Simulation summary

When Rb2CdI4 (I4/mmm) is calculated with PET-MAD-S 1.6 (machine-learned potential), the Hill shear modulus is 3.81 GPa, the E_Hill is 10.41 GPa, the elastic stiffness coefficient c11 is 28.97 GPa, the elastic stiffness coefficient c12 is 1.45 GPa, the elastic stiffness coefficient c13 is 7.03 GPa and the elastic stiffness coefficient c33 is 26.25 GPa. We ran PBEsol on the In_Sn defect in trigonal SnGe₂Se₂Te (P3m1) (1 out of 4) and found that its computed HOMO-LUMO gap is 0.000 eV. When Au substituting for Ge in alpha-GeTe (R3m) (under -1.5% of biaxial strain in the (0001) plane, 1 in 16) is calculated with PBEsol, the cell length a is 4.100 Å, the lattice parameter c is 10.50 Å, the mean dopant-site bond length (CN = 6) is 2.922 Å and the change in cell volume per atom is -1.195 %. When rhombohedral ordered Si₀.₅Ge₀.₂₅Sn₀.₂₅ (R3m) is calculated with PET-MAD-S 1.6 (machine-learned potential), the mean atomic volume is 24 Å^3/atom. When the V_Zn⁰ defect in defect chalcopyrite In₂ZnSe₄ (biaxial ε∥ = -1% on (001), 35 atoms/cell) is calculated with r2SCAN (remark: doubtful), the cell spin magnetic moment is 0.250 Bohr magnetons and the largest atomic spin magnetic moment is 0.039 Bohr magnetons. When the (11-20) surface plane of rhombohedral ordered Si₀.₅Ge₀.₅ (R3m) (H-capped slab of thickness 6.0 Å) is calculated with PET-OMat-S (machine-learned potential), the E_surf with the bulk solid and H₂ molecules as reference states is 0.150 J m-2. When the (100) surface of Bi2Se3 (Pnma) (5.8 Å film) is calculated with HSE06, the ionization energy is 5.8 eV. When monoclinic calcium cadmium oxide Ca₅CdO₆ (P2/m) is calculated with r2SCAN, the cell length a is 5.867 Å, the b-axis lattice constant is 3.395 Å, the lattice parameter c is 8.282 Å, the mass density is 4.115 g/cm^3, the average nearest-neighbour interatomic distance is 2.385 Å and the mean bond length at the Cd site for 6-fold coordination is 2.409 Å. We ran r2SCAN on orthorhombic ordered Zr₀.₅Ti₀.₅Si (Pmn2₁) and found that its DOS near EF (about ±0.2 eV) is 0.256 states/eV per atom. We ran PBE on the V_Ti⁰ defect in TiO₂-II (simulation box of 24 atoms) and found that its cell spin magnetic moment is 4.001 Bohr magnetons and its largest atomic spin magnetic moment is 0.554 Bohr magnetons. In the lab, LiTaO3 (R3c) shows a volume of 10.56 Å³/atom (diffraction). When LiTaO3 (P4mm) is calculated with PBEsol, the mean atomic volume is 12 Å^3/atom. In experiments on In (I4/mmm), the mean surface energy is 0.63 J/m² (generally measured just below the melting point). When the (001) surface plane of cubic In (Fm-3m) (d_slab = 9.2 Å) is calculated with LDA, the surface energy σ is 0.5 J m-2.